{"compound": "Al3LaPd2RhY2", "space_group": "Amm2", "method": "DFT (LDA)", "volume [Å³/atom]": 19.3}
{"compound": "antimony arsenide (SbAs)", "space_group": "C2/c", "method": "r²SCAN+D3(BJ)", "volume [Å³/atom]": 26.6, "experimental value": "SbAs (R-3m): volume 25.35 Å³/atom (diffraction)"}
{"compound": "SeTe2", "space_group": "P-3m1", "method": "r²SCAN+D3(BJ)", "volume [Å³/atom]": 28.2}
{"compound": "AgF2H", "space_group": "R-3m", "system": "at 4 GPa", "method": "DFT-PBEsol", "volume [Å³/atom]": 11.0}
{"compound": "BaPbSe4Ti", "space_group": "P2_1/m", "method": "DFT-r2SCAN", "volume [Å³/atom]": 30.7}
{"compound": "Hf2Ni4Si4Zr", "space_group": "Immm", "system": "under uniaxial strain of +2% in the [001] direction", "method": "DFT-r2SCAN", "volume [Å³/atom]": 14.1}
{"compound": "B19 TiPd", "space_group": "Pmma", "system": "-0.5% uniaxial strain along [001]", "method": "DFT-r2SCAN", "volume [Å³/atom]": 15.4, "experimental value": "unstrained TiPd (Pm-3m): volume 16.08 Å³/atom (diffraction)"}
{"compound": "lead metastannate (PbSnO3)", "space_group": "I4/mcm", "method": "GAM", "volume [Å³/atom]": 14.3, "experimental value": "PbSnO3 (Fd-3m): volume 15.39 Å³/atom (diffraction)"}
{"compound": "Ti2FeCu", "space_group": "P4/mmm", "method": "HISS", "volume [Å³/atom]": 13.4}
{"compound": "IrMn3RhSe8", "space_group": "Cm", "system": "at 4 GPa", "method": "HSEsol", "remark": "not the ground state; doubtful: this method may have relaxed the cell to another structure than the given one", "volume [Å³/atom]": 19.6}
{"compound": "silver gallium sulfide (AgGaS2)", "space_group": "R3m", "method": "DFT-r2SCAN", "volume [Å³/atom]": 19.0, "experimental value": "AgGaS2 (I-42d): volume 21.15 Å³/atom (diffraction)"}
{"compound": "CuMgMo2O8", "space_group": "P2", "method": "DFT-PBEsol", "volume [Å³/atom]": 10.7}